{"formula": "AlGa₂P₂Sb", "sg": "P3m1", "case": "on the lattice of Ga2AlAs2Sb", "xc": "r2SCAN", "remark": "doubtful: the gap is so narrow that the bands may be crossed or inverted", "theoretical band gap [eV]": 0.07}
{"formula": "CuKH₂O₂", "sg": "Pm", "xc": "GW (G0W0@PBE)", "theoretical band gap [eV]": 1.80}
{"formula": "Mo₂W₂SSe₇", "sg": "P3m1", "case": "-1.5% biaxial strain in the (0001) plane, other dimensions held", "xc": "PBE+D3(BJ)", "theoretical band gap [eV]": 0.66}
{"formula": "Mg₂PbSeTe₂", "sg": "Imm2", "case": "+2% uniaxial strain along [010], other dimensions held", "xc": "HSE06@PBE", "theoretical band gap [eV]": 1.84}
{"formula": "Sn3SSe5", "sg": "R3", "case": "+1.5% biaxial strain in the (0001) plane, other dimensions held", "xc": "HSE06@PBE", "theoretical band gap [eV]": 1.06, "experimental value": "unstrained Sn3SSe5 (alloy, P-3m1): optical gap 1.41 eV (300 K, piezoreflectance)"}
{"formula": "BaSe", "sg": "Fm-3m", "case": "on the lattice of SrSe", "xc": "HSE06+D3(BJ)", "theoretical band gap [eV]": 2.55, "experimental value": "unstrained BaSe (NaCl type, Fm-3m): band gap 3.42 eV (single crystal, 2 K, indirect, X conduction band to Γ valence band)"}
{"formula": "SrCaZr2O6", "sg": "Imm2", "case": "at 20 GPa", "xc": "LDA", "theoretical band gap [eV]": 3.78}
{"formula": "NaBiTe2", "sg": "I41/amd", "xc": "HSE06", "theoretical band gap [eV]": 0.76}
{"formula": "Pt₂SnS₂Te₃Se", "case": "ultrathin sheet, +2.4% uniaxial strain along a shortest lattice vector", "xc": "PBE0@PBE", "theoretical band gap [eV]": 2.35}
{"formula": "HfZrO4", "sg": "P-4m2", "case": "+3.38% shear strain between [110] and [001]", "xc": "AM05", "theoretical band gap [eV]": 4.18}
{"formula": "HgMgSe2", "sg": "P3m1", "case": "P3m1 order with 12% unlike pairs", "xc": "RPBE", "theoretical band gap [eV]": 0.00}
{"formula": "In₄NPAs₂", "sg": "R3m", "case": "-4.5% uniaxial strain along [0001], other dimensions held", "xc": "PBE", "theoretical band gap [eV]": 0.00}
{"formula": "Al₂Zn₂O₅", "sg": "P6₃/mmc", "xc": "PBE", "theoretical band gap [eV]": 2.23}
{"formula": "Al₅GaAs₆", "sg": "Pm", "xc": "HSE06@PBE", "theoretical band gap [eV]": 2.07}
{"formula": "AlGaAs₂", "sg": "P3m1", "case": "-1.6% biaxial strain in the (0001) plane", "xc": "PBE", "theoretical band gap [eV]": 0.88}
{"formula": "SnMgO₂", "sg": "P4mm", "xc": "HSE06@PBE", "theoretical band gap [eV]": 2.25}
{"formula": "Na5MnO5", "sg": "C2/c", "case": "no spin", "xc": "HSE06", "theoretical band gap [eV]": 1.64}
{"formula": "ZrFe6Ge6", "sg": "P6/mmm", "case": "-2.4% biaxial strain in the (11-20) plane", "xc": "LDA (VWN)", "theoretical band gap [eV]": 0.00}
{"formula": "GaInSb₂", "sg": "P3m1", "case": "+1.8% shear strain between [1-100] and [0001]", "xc": "PBEsol", "theoretical band gap [eV]": 0.00, "experimental value": "unstrained Ga0.5In0.5Sb (alloy, F-43m): band gap 0.43 eV"}
{"formula": "PbSrTi2O6", "sg": "P4mm", "xc": "PBEsol", "theoretical band gap [eV]": 1.85, "experimental value": "Pb0.5Sr0.5TiO3 (alloy): optical gap 3.55 eV (film)"}
{"formula": "Mg₄SSeTe₂", "sg": "P-42m", "xc": "LDA", "theoretical band gap [eV]": 1.92}
{"formula": "RbGeBr₂I", "sg": "P4/mmm", "case": "at 8 GPa", "xc": "r2SCAN", "theoretical band gap [eV]": 0.00}
{"formula": "MoWSe₂Te₂", "sg": "P-6m2", "case": "+2% uniaxial strain along [11-20], other dimensions held", "xc": "HSE06@PBE", "theoretical band gap [eV]": 1.16}
{"formula": "In₂HgBa₂O₆", "sg": "R-3m", "xc": "HSE06@PBE", "theoretical band gap [eV]": 1.64}
{"formula": "Hg4SnGeSe8", "sg": "C2", "xc": "PBE", "theoretical band gap [eV]": 0.32}
{"formula": "CoNi2Pd", "sg": "P3m1", "xc": "r2SCAN", "theoretical band gap [eV]": 0.00}
{"formula": "TiHfGe₂Si₂", "sg": "C2", "case": "+2.4% biaxial strain in the (001) plane", "xc": "PBEsol", "theoretical band gap [eV]": 0.00}
{"formula": "Al₂Ga₃YN₆", "sg": "P3m1", "xc": "HSE06@PBE", "theoretical band gap [eV]": 3.10}
{"formula": "Cd₂MgS₂Se", "sg": "P3m1", "case": "-1.6% biaxial strain in the (11-20) plane", "xc": "HSE06@PBE", "theoretical band gap [eV]": 1.98}
{"formula": "CdTiPAs", "sg": "R3m", "xc": "GW (G0W0@PBE)", "theoretical band gap [eV]": 1.37}
{"formula": "cubic K2ReBr6", "sg": "Fm-3m", "case": "+2% biaxial strain in the (111) plane, other dimensions held", "xc": "HSE06@PBE", "remark": "not the ground state", "theoretical band gap [eV]": 2.61}
{"formula": "21R-SiC", "sg": "R3m", "case": "+1% uniaxial strain along [0001]", "xc": "MS2", "theoretical band gap [eV]": 2.13, "experimental value": "unstrained SiC (21R, R3m): band gap 2.86 eV (4.2 K, indirect, exciton gap (exciton binding energy not added))"}